Simulation summary

Calculations on CsRbLiInH6 (space group P3m1) ((0001) plane strained biaxially by +1.6%, remaining dimensions unchanged) with r²SCAN yield an elastic strain energy of 1.223 meV/atom and an average of the two in-plane principal stresses (tension taken as positive) of 0.689 GPa.
Calculations on AgFeS2 (space group I-4) with r2SCAN+rVV10 yield an average volume per atom of 20.4 Å³/atom. Measurements on AgFeS2 (I-42d) find a volume of 20.62 Å³/atom (diffraction).